formula & symmetry & system & method & remark & result & experiment \\
\hline
normal spinel Mg2TiO4 & Fd-3m & Cl substituting for O, 12.5% Cl & HSEsol & - & computed largest energy gap near the Fermi level 2.855 eV; computed HOMO-LUMO gap 2.076 eV; total magnetic moment per cell 1 Bohr magnetons; largest local spin magnetic moment μ$_{spin}$ 0.564 Bohr magnetons & - \\
Ti & Fm-3m & (111) surface, 14.2 Å film & revPBE & - & DOS near E$_F$ (about ±0.2 eV) 1.878 states/eV per atom & - \\
WSSe & - & ultrathin sheet & PBEsol & - & computed band gap E$_g$ 1.8 eV & - \\
monoclinic NaLiY$_2$Se$_4$ (sodium lithium yttrium selenide) & C2/m & (010) facet, 4.1 Å thick film & HSE06@PBE & - & computed min. direct gap 3.820 eV & - \\
CuPt-ordered GaAlAs$_2$ & - & (11$\bar{2}$0) facet, 4.0 Å thick film & PBEsol & - & EA 3.8 eV & - \\
EuTe & Fm-3m & (001) surface, 15.9 Å film & revPBE & - & largest local spin magnetic moment μ$_{spin}$ 7.033 Bohr magnetons & - \\
thortveitite-type magnesium pyroarsenate & C2/m & (110) facet, 5.2 Å thick film & HSE06@PBE & - & EA 4.0 eV & - \\
monoclinic tellurium & C2 & (11$\bar{2}$0) biaxial strain, ε$_∥$ = -2% & PBE+D3(BJ) & doubtful & computed HOMO-LUMO gap 0.065 eV & - \\
monoclinic Mg$_2$Cd$_2$HgTeSe$_4$ & C2 & (100) facet, 9.7 Å thick film & optB88-vdW & doubtful: it includes the strain energy of another functional's geometry & surface energy σ 0.7 J/m² & - \\
Ga2PAs & Pmn21 & (100) surface, 3.9 Å film & PBE & - & EA 3.7 eV & - \\
orthorhombic Ga$_2$AlSb$_3$ (gallium aluminum antimonide) & Imm2 & (100) facet, 4.3 Å thick film & PBEsol+D3(BJ) & - & EA 3.6 eV & - \\
diamond cubic Si & Fd-3m & - & PBE & - & V/N 20 Å^3/atom & volume = 20.02 Å³/atom (300 K, diffraction) \\
TeSe & C2 & (100) surface, 11.1 Å film & PBEsol & - & average nearest-neighbor distance ⟨d$_{NN}$⟩ 2.701 Å; geometric slab thickness excluding atomic radii 9.079 Å; shortest nearest-neighbor distance 2.636 Å & - \\
W2S3Te & Pmn21 & sheet, 1 layer & PBE+D3(BJ) & - & formation energy from the elements -0.6 eV/atom & - \\
WMo$_2$S$_6$ (tungsten molybdenum sulfide) & - & neutral point defect $\mathrm{W_{Mo}}$ in a sheet, 36-atom host supercell & LDA & - & EA 4.4 eV & - \\
D0a TaNi$_3$ & - & (001) facet, 9.0 Å thick film & r2SCAN & - & average nearest-neighbor distance ⟨d$_{NN}$⟩ 2.469 Å; geometric slab thickness excluding atomic radii 7.264 Å; shortest nearest-neighbor distance 2.445 Å & - \\
HfZrV2S8 & - & sheet & PBE & - & net spin moment 0.2 μB per atom & - \\
WMo2Si6 & C222 & - & PBEsol & - & V/N 13 Å^3/atom & - \\
4H(b)-tantalum diselenide & - & - & PBE+D3(BJ) & - & DOS near E$_F$ (about ±0.4 eV) 0.531 states/eV per atom & - \\
monoclinic Sn$_5$ZnO$_6$ (tin zinc oxide) & Pm & - & LDA & - & hole conductivity effective mass (directional harmonic mean) 0.874 m0 & - \\
SnSi4C3Ge2 & I-4m2 & (100) surface, 5.2 Å film & PBEsol & - & work function Φ 4.9 eV & - \\
anatase-type zirconia & I4$_1$/amd & - & PBE & - & V/N 15 Å^3/atom & ZrO2 (P21/c): volume = 11.73 Å³/atom (298 K, diffraction) \\
Au3In & Pmmn & (100) surface, 9.4 Å film & BLYP & - & DOS near E$_F$ (about ±0.2 eV) 0.418 states/eV per atom & - \\
trigonal Ta$_2$VC$_3$ (tantalum vanadium carbide) & P$\bar{3}$m1 & (10$\bar{1}$0) facet, 10.8 Å thick film & PBE & - & average nearest-neighbor distance ⟨d$_{NN}$⟩ 2.068 Å; geometric slab thickness excluding atomic radii 9.511 Å; shortest nearest-neighbor distance 1.937 Å & - \\